| formula | space group | case | method | result | experiment |
|---|---|---|---|---|---|
| dehydroxylated pyrophyllite (Al2Si4O11) | P-1 | - | r²SCAN+rVV10 | formation energy per atom -3.10 eV/atom | - |
| cubic In4 Mn1(110) | Im3̄m | - | r2SCAN meta-GGA | surface energy per unit area 0.76 J m-2 | - |
| trigonal S1 Sb2 Sc3 | P3̄m1 | - | derived from ABINIT (r²SCAN) and from the RPA on formation and cohesion (on r²SCAN's orbitals) | absolute difference between the RPA and DFT formation energies 0.062 eV/atom | - |
| orthorhombic Co1 Ni2 Ta1 | Pmmn | - | r2SCAN meta-GGA | theoretical band gap Eg 0.00 eV | - |
| hexagonal Al1 N1 Zr2 | P6₃/mmc | - | r2SCAN meta-GGA | elastic shear modulus 105 GPa; Young's modulus of elasticity 255 GPa | - |
| hexagonal In1 N1 Ti2 | P6₃/mmc | - | r2SCAN meta-GGA | formation energy per atom -1.22 eV/atom | - |
| orthorhombic Ba1 N2 Si1 | Cmce | - | r2SCAN meta-GGA | volume 15.2 Å3/atom | volume = 15.09 Å³/atom (150 K, diffraction) |
| C14 TiMn₂(101̄2) | - | - | r2SCAN meta-GGA | surface energy per unit area 2.31 J m-2 | - |
| tetragonal Au2 Nb3 | I4/mmm | - | r2SCAN meta-GGA | magnetic moment 0.00 μB/atom | - |
| monoclinic S5 Sn2 Tl2 | C2/c | - | HSE06 hybrid DFT | theoretical smallest direct gap 2.19 eV; theoretical Eg (with SOC) 2.10 eV | band gap = 1.17 eV |
| tetragonal Sr1 Te2 | I4/mcm | - | r2SCAN meta-GGA | formation energy per atom -1.34 eV/atom | - |
| tetragonal Fe1 Nb4 P1 | P4/mcc | - | r2SCAN meta-GGA | volume 15.8 Å3/atom | - |
| VNiRh2 | R-3m | - | PBEsol+DMFT at 600 K with a fixed double counting | magnetic-ion contribution to the states at the poorer edge of the DMFT gap (0 if there is no gap or a wide band sets it) 0.00 % | - |
| hexagonal Ag6 Al1 Zn1 | P6̄m2 | compare: mixture | DFT-LDA | LDA equilibrium volume 15.49 Å3/atom; E_f (LDA) -0.078 eV/atom | - |
| SrCaSn | Pnma | - | HSE06 hybrid DFT | theoretical band gap Eg 0.67 eV | - |
| triclinic MnC₄H₂N₈·6H₂O | P1̄ | - | HSE06 hybrid DFT | theoretical smallest direct gap 2.18 eV | - |
| tetragonal B2 Cr1 Ta2 | P4/mbm | - | DFT (PBEsol) | density 12.99 g/cm³; energy above the lowest-energy combination of other phases -49 meV per atom; N(EF) 0.27 per eV per atom | - |
| monoclinic As2 Ni5 O12 | C2/m | - | r2SCAN meta-GGA | density 5.27 g/cm³; energy above the lowest-energy combination of other phases 39 meV per atom; cohesive energy of the solid 4.47 eV/atom; N(EF) 0.24 per eV per atom | - |
| zinc-blende GaAs | F-43m | (100) surface | r2SCAN meta-GGA | surface energy per unit area 0.97 J m-2 | GaAs (F-43m): surface energy = 0.87 J/m² ((110) face, fracture energy, fracture experiments) |
| delafossite CuCrO₂ | - | - | r²SCAN+U | magnetic moment 0.00 μB/atom | - |
| hexagonal Al1 Ni1 S7 Y3 | P6₃ | - | r2SCAN meta-GGA | volume 20.4 Å3/atom | - |
| monoclinic Ag2 Br1 I3 | P2₁/m | - | r²SCAN+rVV10 | formation energy per atom -0.21 eV/atom | - |
| cubic O1 Ti1 Zr3(100) | Pm3̄m | - | r2SCAN meta-GGA | surface energy per unit area 1.63 J m-2 | - |
| monoclinic As1 Na1 S2 | P2₁/c | - | r²SCAN+rVV10 | volume 22.7 Å3/atom | volume = 23.00 Å³/atom (diffraction) |
| monoclinic Au2 Ni4 Si7(113) | C2/m | no spin | r2SCAN meta-GGA | surface energy per unit area 1.52 J m-2 | - |
| FeAsO3 | Pnma | (001) surface | r2SCAN meta-GGA | surface energy per unit area 0.02 J m-2 | - |
| monoclinic F7 Sc1 Sr2 | P2₁/c | - | r2SCAN meta-GGA | formation energy per atom -4.28 eV/atom | - |
| ScNi4Sn | F-43m | - | r2SCAN meta-GGA | magnetic moment 0.00 μB/atom | - |
| hexagonal Fe1 Si1 | P6/mmm | - | r2SCAN meta-GGA | magnetic moment 0.00 μB/atom | Fe1 Si1 (phase not stated): saturation moment per atom = 0.1 μB (5 K, disordered alloy, per Fe atom, magnetisation measurements) |
| Mn23FeO32 | P-1 | - | r²SCAN+U | density 4.81 g/cm³; energy above the lowest-energy combination of other phases 3 meV per atom | - |
| rhombohedral Ga4 Ir2 Mn1(011̄5) | R3̄m | - | r2SCAN meta-GGA | surface energy per unit area 1.21 J m-2 | - |
| orthorhombic Ta1 W3 | Immm | - | r2SCAN meta-GGA | formation energy per atom -0.09 eV/atom | - |